Compound & Space group & System & Method & Remark & Result & experiment \\
\hline
ordered Sc₀.₅In₀.₅N & I4₁/amd & (001) facet, 6.8 Å slab & PET-MAD-S 1.6 (machine-learned potential) & - & E_surf 1.1 J/m^2 & - \\
rhombohedral bismuth selenide & - & two-dimensional crystal, 3 monolayers & PBE+D3(BJ) & - & electron affinity (EA) 5.1 eV & - \\
Si2GeN4 & P21/m & O substituting for N (site 2 of 4), 1 in 16 & PBE+D3 & doubtful: it includes the strain energy of another functional's geometry & ΔE_sub -0.1 eV & - \\
LiBiHfTiO₆ & R3 & - & GW (G0W0@PBE) & - & calculated energy gap 4.0 eV & - \\
zirconium carbosulfide MAX phase & - & selenium substituting for sulfur (Se_S), sublattice concentration 1/8 & PBEsol & - & D(E) averaged from about 0.4 eV below to about 0.4 eV above E_F 0.225 states/eV per atom & - \\
AuCuFe₂Bi₂ & P4̄m2 & (001) facet, 7.6 Å slab & PBEsol & - & D(E) averaged from about 0.2 eV below to about 0.2 eV above E_F 1.084 states/eV per atom; spin polarization near E_F -65.41 %; maximum spin magnetic moment on a single atom 2.812 Bohr magnetons & - \\
Au₃Bi & Pmmn & (100) facet, 11.6 Å slab & revPBE & doubtful: it includes the strain energy of another functional's geometry & E_surf 0.5 J/m^2 & - \\
Ti₂PBr & P6̄m2 & - & vdW-DF2 & doubtful & D(E) averaged from about 0.2 eV below to about 0.2 eV above E_F 0.338 states/eV per atom & - \\
ordered MgSn₀.₂₅Si₀.₇₅N₂ & P4̄ & neutral hydrogen at an interstitial site (Hᵢ), simulation box of 32 atoms & PBE & - & net μ_spin per cell 0.926 Bohr magnetons; maximum spin magnetic moment on a single atom 0.562 Bohr magnetons & - \\
CoFe & Cmmm & (100) facet, 8.3 Å slab & PBE & - & D(E) averaged from about 0.2 eV below to about 0.2 eV above E_F 1.013 states/eV per atom; spin polarization near E_F -66.69 %; maximum spin magnetic moment on a single atom 2.998 Bohr magnetons & - \\
ordered NiSi₀.₅Ge₀.₅ & Pmc2₁ & (010) facet, 11.3 Å slab & PBE & doubtful: it includes the strain energy of another functional's geometry & E_surf 2.1 J/m^2 & - \\
RuCoSi₂ & P4/mmm & (110) facet, 4.1 Å slab & PET-OMat-S (machine-learned potential) & - & E_surf 1.4 J/m^2 & - \\
tetragonal barium peroxide & - & (001) facet, 10.4 Å slab & PBE & - & E_surf 0.2 J/m^2 & - \\
CoPtAgAl & F4̄3m & (110) facet, 4.3 Å slab & PBEsol & - & average nearest-neighbor distance 2.543 Å; slab thickness d between the centres of the outermost atoms 3.074 Å; minimum interatomic distance 2.478 Å & - \\
ordered Ga₀.₇₅Al₀.₂₅P & Pmm2 & - & GFN1-xTB (tight binding) & - & atomic volume 22 Å³ per atom & - \\
Al₄P₂S₃ & - & (112̄0)-cut slab, film thickness ~8 Å, plane indexed on the ordered lattice, Se replacing the outermost S atoms & PBE & - & work function 5.6 eV & - \\
Al₃Ir & P6₃/mmc & copper substituting for aluminum (Cu_Al), sublattice concentration 1/36 & r2SCAN & - & D(E) averaged from about 0.4 eV below to about 0.4 eV above E_F 0.280 states/eV per atom & - \\
Li4NaAg3S4 & P-43m & - & r2SCAN & doubtful: it includes the strain energy of another functional's geometry & enthalpy of formation -0.9 eV atom⁻¹ & - \\
ordered Mo₀.₅W₀.₅CrSi₄ & P1̄ & - & PBEsol & - & D(E) averaged from about 0.4 eV below to about 0.4 eV above E_F 0.168 states/eV per atom; E_mix (ref. WCrSi₄ and MoCrSi₄, both C2/m) -0.288 meV per atom & - \\
double perovskite barium iron molybdate & - & - & PBE & - & length of lattice vector a 8.139 Å & a = 8.07 Å (cubic double perovskite) \\
ordered Cd₀.₅Zn₀.₅Se & Cm & (010) facet, 4.1 Å slab & PBEsol & - & calculated E_g (direct) 2.391 eV & bulk Cd0.5Zn0.5Se (alloy, F-43m): band gap = 2.1 eV (experimental value quoted from Adachi's 2009 compilation) \\
bismuth tellurochloride & P6₃mc & oxygen substituting for chlorine (O_Cl), sublattice concentration 1/8 & PBE+D3(BJ) & - & length of lattice vector a 4.221 Å; cell parameter along the c axis 12.28 Å; average of the 3 shortest interatomic distances from the doping site 2.318 Å; relative change in mean atomic volume -2.402 % & - \\
rock-salt YSe & Fm-3m & neutral H interstitial, 32-atom cell, Y-rich & PBEsol & doubtful & defect formation energy -0.1 eV & - \\
MoAlB MAB phase & Cmcm & neutral Mo vacancy, 30-atom cell & AM05 & - & D(E) averaged from about 0.4 eV below to about 0.4 eV above E_F 0.312 states/eV per atom & - \\